| crystal | space group | system | method | remark | result | experiment |
|---|---|---|---|---|---|---|
| monoclinic KLu2NbO6 | C2/m | - | MACE-MPA-0 (machine-learned potential) | without LO-TO splitting | ω_max(Γ) 761 cm^-1 | - |
| TaZr2 | P6/mmm | - | HSE06 | - | second-order elastic constant C13 58.48 GPa; second-order elastic constant C33 305.0 GPa; second-order elastic constant C44 42.69 GPa; isotropic Poisson ratio (VRH) 0.341; polycrystalline longitudinal elastic wave velocity vl 4.432 km s⁻¹; shear sound speed (polycrystalline) 2.178 km s⁻¹ | - |
| NaCl-type SrO | - | +1% strain along the [110] axis, no transverse cell relaxation | HSE06 | - | computed energy gap 4.75 eV | unstrained SrO (Fm-3m): band gap 5.8 eV |
| rhombohedral Mg2Co3Ga | R-3m | (0001) biaxial strain, ε = +2% | MN15-L | - | net spin moment 0.76 Bohr magnetons per atom | - |
| rhombohedral MgS2O6 | R3 | - | optB88-vdW | without LO-TO splitting | ω_max(Γ) 1122 cm^-1 | - |
| orthorhombic Ir2CdAl | Cmmm | - | rev-vdW-DF2 | - | density of states within about 0.4 eV of the Fermi energy 0.463 states/eV per atom | - |
| V7Cr | I4/mmm | +3% biaxial strain in the (001) plane | r2SCAN | - | lowest q = 0 optical phonon frequency ν_opt (minus sign if imaginary) 143.1 cm^-1 | - |
| tetragonal Ti2CoAl8 | P4/mmm | using the Zr2CoAl8 cell parameters | PBEsol | - | e-ph resistivity at 300 K (I ∥ ab) 18.83 μΩ-cm; c-axis ρe-ph at 300 K 45.25 μΩ-cm; electron-phonon interaction constant lambda 0.339; electronic MFP λe (T = 300 K) 7.984 nm | - |
| monoclinic Ag2In2SeS3 | C2 | - | GW (G0W0 from PBE) | - | computed energy gap 1.01 eV | - |
| rhombohedral CdSe | R3m | - | WC | - | volume 28.4 Å3/atom | CdSe (P63mc): volume 28.05 Å³/atom (diffraction) |
| trigonal CaZn7O8 | P3m1 | - | HSE06 | - | computed energy gap 2.82 eV | - |
| tetragonal CaTiPt2Ge | I-4m2 | - | LDA | - | volume 18.2 Å3/atom | - |